TiW3C2N2 (P3m1), P substituting for C (next to 6 W), 1 in 8 | GGA-PBE | DOS within ~0.4 eV of EF: 0.353 states/eV per atom
LiMnO2 (Fddd), neutral Li vacancy, 32-atom cell | GGA-PBEsol | mean outward relaxation of the nearest neighbours around the defect: 0.137 angstrom | maximum change in position of a host atom: 0.359 angstrom
(010)-oriented Fe2Co2PtNi surface (Amm2), slab thickness = 5.5 Å | MACE-MPA-0 (machine-learned potential) | surface energy per unit area: 2.2 J/m^2
Bi4Sb2STe8 (P-1), Mg incorporated on the Bi sublattice (MgBi) (next to 2 S and 4 Te), 1/8 substitution | r²SCAN+rVV10 | cell parameter a: 4.276 angstrom | lattice constant b: 10.60 angstrom | c: 11.32 angstrom | mean distance between the dopant and its 6 nearest neighbours: 2.911 angstrom | atomic volume change ΔΩ/Ω0: -2.198 %
pyrite-type osmium(IV) sulfide, P incorporated on the S sublattice (PS), 1/32 substitution | GGA-PBEsol (remark: doubtful) | DOS within ~0.4 eV of EF: 0.169 states/eV per atom
HfZrN2 (P4/mmm), (110) surface, 9.0 Å film | MACE-MPA-0 (machine-learned potential) | surface energy per unit area: 1.4 J/m^2
Ba3Au2 (R-3), neutral Ba-site vacancy (VBa) (4-fold site), 30-site supercell, μ_Ba at the Ba-rich limit | r²SCAN (remark: doubtful: it includes the strain energy of another functional's geometry) | E_f: 1.0 eV
Al2In2BP5 (Cm) | GGA-PBE | atomic volume: 21 Å³ per atom
(110)-oriented Li3Cd surface (Fm-3m), slab thickness = 7.0 Å | GGA-PBE | WF: 3.5 eV
(11-20)-oriented WC-type tungsten mononitride surface, slab thickness = 8.6 Å | WC | DOS within ~0.2 eV of EF: 0.515 states/eV per atom
ZrHf3Se8 (P-4m2) | LDA | computed HOMO-LUMO energy gap ΔEHL: 0.000 eV
NiAs-type nickel monotelluride (P6_3/mmc), neutral Ni-site vacancy (VNi), +0.5% biaxial strain in the (0001) plane, 32-atom supercell | GGA-PBE | DOS within ~0.4 eV of EF: 0.644 states/eV per atom
CdO (F-43m), (110) surface, 7.3 Å film | PBE+D3(BJ) | ionization potential: 5.7 eV
wurtzite AlN (P63mc), (10-10) surface, 13.5 Å film | PBE+D3(BJ) | CBM depth below vacuum: 2.8 eV; vs measured: AlN (wurtzite, P63mc): electron affinity 1.9 eV (298 K)
fcc copper | GGA-PBEsol | DOS within ~0.2 eV of EF: 0.307 states/eV per atom | avg. Fermi velocity vF: 10.81 10⁵ m/s
B4SbP3 (P-43m), neutral P-site vacancy (VP), supercell size: 32 atoms | HSE | computed HOMO-LUMO energy gap ΔEHL: 0.000 eV
(100)-oriented KMgBi surface (P4/nmm), slab thickness = 12.2 Å | r²SCAN+rVV10 (remark: doubtful: it includes the strain energy of another functional's geometry) | surface energy per unit area: 0.5 J/m^2
PdTiMoS6 (Cm) | LDA (remark: doubtful: it includes the strain energy of another functional's geometry) | formation enthalpy: -0.9 eV atom⁻¹
TaNbCN (R3m), neutral Ta-on-Nb antisite, 28-atom cell | r²SCAN | DOS within ~0.4 eV of EF: 0.277 states/eV per atom
(11-20)-oriented HgZnSeTe surface (R3m), slab thickness = 4.3 Å | PET-MAD-S 1.6 (machine-learned potential) | surface energy per unit area: 0.2 J/m^2
Ti3Se4 (P6_3/m) | GGA-PBE | DOS within ~0.4 eV of EF: 0.633 states/eV per atom
Sn2SiGeO8 (P1) | PBEsol+D3(BJ) (remark: doubtful: it includes the strain energy of another functional's geometry) | formation enthalpy: -1.8 eV atom⁻¹
Sc2Al5InO12 (R3) | GGA-PBE (remark: doubtful: it includes the strain energy of another functional's geometry) | formation enthalpy: -2.9 eV atom⁻¹
CsLiMoO4 (F-43m) | HSE | computed max. energy gap near EF: 5.966 eV | computed HOMO-LUMO energy gap ΔEHL: 5.966 eV; vs measured: optical gap 4.2 eV (single crystal, optical absorption edge)
(110)-oriented zinc-blende indium(III) antimonide surface, slab thickness = 9.3 Å | GGA-PBE | CBM depth below vacuum: 3.9 eV; vs measured: electron affinity 4.59 eV (single crystal, (110) face, photoelectric threshold minus gap)
(100)-oriented TaMo surface (Cmmm), slab thickness = 8.0 Å | GGA-PBE | DOS within ~0.2 eV of EF: 1.103 states/eV per atom
MgGa3 (P6_3/mmc), neutral H in an interstitial position (H_{i}), 24-site supercell, μ_Mg at the Mg-rich limit | GGA-PBEsol (remark: doubtful) | E_f: 0.6 eV
RhPtCo3Al10 (Pm), neutral Al-site vacancy (VAl) (site 6 of 10), supercell size: 30 atoms | GGA-PBE | DOS within ~0.4 eV of EF: 0.417 states/eV per atom
SnGe3Se2Te2 (Pm) | GLLB-SC (remark: doubtful) | mh* (harmonic average over directions): 0.213 m_e
Mg2Y4GeSb3 (Amm2) | r²SCAN+rVV10 (remark: doubtful: it includes the strain energy of another functional's geometry) | enthalpy of mixing ΔH_mix from the P4/mbm end members MgY2Ge2 and MgY2Sb2: 42.62 meV/atom
Fe2CoNiB4 (Pm) | LDA | cell parameter a: 3.879 angstrom | lattice constant b: 3.005 angstrom | c: 5.131 angstrom | conventional unit cell angle β: 90.63 °
wurtzite CdSe (P63mc), P substituting for Se, 1 in 18 | HSE (remark: doubtful) | net spin magnetization integrated over the cell: 1 Bohr magnetons